DFT results

linear response in r²SCAN predicts that Al$_{4}$Se$_{3}$S$_{2}$ [No. 12] has an electron-phonon coupling constant of 0.38.
linear response in r²SCAN predicts that Sc2Nb3Ge3 [Amm2] has an electron-phonon coupling constant of 0.37.
linear response in r²SCAN predicts that ScPdIn [No. 189] has an electron-phonon coupling constant of 0.45.
linear response in PBEsol gives BaSn$_{5}$ [No. 191] an electron-phonon coupling constant of 0.83. Experimentally, BaSn5 (P6/mmm) has an electron–phonon coupling constant of 0.77 (single crystal, by McMillan's formula, McMillan equation with mu* = 0.15).
linear response in r²SCAN gives TiNb$_{2}$C$_{2}$ [No. 15] an electron-phonon coupling constant of 0.71.
linear response in r²SCAN predicts that CaSmAl$_{4}$ [No. 216] has an electron-phonon coupling constant of 0.41.
linear response in r²SCAN predicts that Ti$_{6}$ON$_{5}$ [No. 12] has an electron-phonon coupling constant of 0.89.
linear response in r²SCAN predicts that Cu2Te2Se [P-1] has an electron-phonon coupling constant of 0.40.
linear response in r²SCAN predicts that Ti$_{2}$GaN MAX phase has an electron-phonon coupling constant of 0.29.
linear response in r²SCAN predicts that Sc$_{6}$As$_{5}$S [No. 12] has an electron-phonon coupling constant of 0.14.
linear response in r²SCAN gives AlB$_{2}$ [No. 191] an electron-phonon coupling constant of 0.48.
linear response in r²SCAN gives ScCo$_{2}$Si$_{2}$ [No. 139] an electron-phonon coupling constant of 0.20.